Computed values

ZrMoC₂ (space group P6₃/mmc, No. 194)
functional: HSE
E_f: -0.6 eV/atom

PdNi₂Ge₄ (space group R-3m, No. 166)
functional: vdW-DF2
remark: doubtful: it includes the strain energy of another functional's geometry
E_f: 0.1 eV/atom

InGaS2 (space group Ima2)
functional: PBEsol+D3(BJ)
remark: doubtful: it includes the strain energy of another functional's geometry
E_f: -0.6 eV/atom

Ti₂W (space group P-3m1, No. 164)
functional: rev-vdW-DF2
E_f: 0.0 eV/atom

CaPdCuGa₂ (space group I-4m2, No. 119)
functional: r2SCAN-L
remark: doubtful: it includes the strain energy of another functional's geometry
E_f: -0.5 eV/atom

SOCl2 (space group P21/m)
functional: r2SCAN+D3(BJ)-ATM
E_f: -0.7 eV/atom

SrZn2GeSi (space group I4mm)
functional: rev-vdW-DF2
remark: doubtful: it includes the strain energy of another functional's geometry
E_f: -0.4 eV/atom

K₆Ag₂IBr₃ (space group C2, No. 5)
functional: MS-B86bl
remark: doubtful: it includes the strain energy of another functional's geometry
E_f: -1.1 eV/atom

ScZrSnC (space group P63mc)
functional: r²SCAN
E_f: -0.9 eV/atom

Ga5P4As (space group Imm2)
functional: GGA-PBEsol
E_f: -0.4 eV/atom

SrMgTe₂ (space group R-3m, No. 166)
functional: GGA-PBEsol
E_f: -1.2 eV/atom

ZrN (zirconium(III) nitride) (space group P6₃/mmc, No. 194)
functional: RPA@r2SCAN
E_f: -1.8 eV/atom
measured: ZrN (Fm-3m): formation enthalpy = -372 kJ/mol, or -1.928 eV/atom (298 K)

Y₂ScAg₃ (space group P4/mmm, No. 123)
functional: WC
remark: doubtful: it includes the strain energy of another functional's geometry
E_f: -0.3 eV/atom

PdAu₂In (space group P4/mmm, No. 123)
functional: r²SCAN
E_f: -0.3 eV/atom

Ti3Pt2Ga (space group P4/mmm)
functional: optB88-vdW
E_f: -0.8 eV/atom

In₄TeSe₂S (space group Pm, No. 6)
functional: DFT-LDA
E_f: -0.4 eV/atom

As₄Te₃ (space group R-3m, No. 166)
functional: DFT-LDA
E_f: 0.0 eV/atom

Ca₆Pd₂SbAu₃ (space group Immm, No. 71)
functional: MACE-MPA-0 (machine-learned potential)
E_f: -0.8 eV/atom

CuIn₃As₂Se₂ (space group P-4m2, No. 115)
functional: DFT-LDA
E_f: -0.3 eV/atom

LaLuTa₂O₈ (space group C2, No. 5)
functional: GGA-PBEsol
E_f: -3.3 eV/atom

BeZnSn2As4 (space group I-4)
functional: rSCAN
remark: doubtful: it includes the strain energy of another functional's geometry
E_f: -0.3 eV/atom

MgScTi (space group I4mm, No. 107)
functional: LAK
E_f: 0.0 eV/atom

Hg5S2Te3 (space group I-4m2)
functional: r²SCAN
E_f: -0.2 eV/atom

CsLaTe₂ (space group R3m, No. 160)
functional: GGA-PBEsol
E_f: -1.4 eV/atom